Simulation summary

PdSi in I4/mcm, no. 140
functional: LAK
N(EF): 0.225 states/eV per atom

rosiaite-type PbSb₂O₆, (101̄0) biaxial strain, ε = +1.6%
functional: PBEsol
volume per atom: 15.0 A^3/atom
measured: unstrained PbSb2O6 (P-31m): volume 14.54 Å³/atom (diffraction)

ordered Ba₀.₅Sr₀.₅HfO₃ in P4/mmm, no. 123, 12 GPa
functional: PW91
calculated minimum direct band gap: 3.873 eV

Na₂Si₂Se₅ in Cmcm, no. 63, (100) biaxial strain, ε = -0.75%
functional: PBEsol
volume per atom: 26.1 A^3/atom

PbGeMo₂Te₆ in R3, no. 146
functional: r²SCAN+rVV10
net spin moment: 0.42 μB/atom

B2NP in R3m
functional: PBEsol
volume per atom: 8.7 A^3/atom

Pd₃Ag₂Au₄Sb₃ in P3m1, no. 156, at the lattice parameters of Au₄Cu₂Pd₃Sb₃
functional: PBE
mean nearest-neighbour (NN) spacing: 2.631 Å
mean first-shell distance at the Ag site: 2.700 Å

AlSb
functional: PBEsol
formation enthalpy: -0.13 eV/atom
measured: formation enthalpy -50.4 kJ/mol (298 K)

rock-salt LiI, (001) biaxial strain, ε = -2%
functional: PBEsol
total energy per atom referenced to zero strain: 3.559 meV atom⁻¹
mean biaxial stress (tension positive): -1.108 GPa

ordered HfGe₀.₅Si₀.₅Te in P4̄m2, no. 115
functional: PBEsol
formation enthalpy: -0.75 eV/atom

LiLa2FeO6 in R-3, -2.4% biaxial strain in the (0001) plane
functional: HSE06
calculated energy band gap: 2.56 eV

V₂Te₂P, two-dimensional structure
functional: r²SCAN
mean nearest-neighbour (NN) spacing: 2.505 Å
distance between the outermost atomic planes: 6.000 Å
a: 3.529 Å
mean distance d_avg of the 6 nearest atoms from the V site: 2.545 Å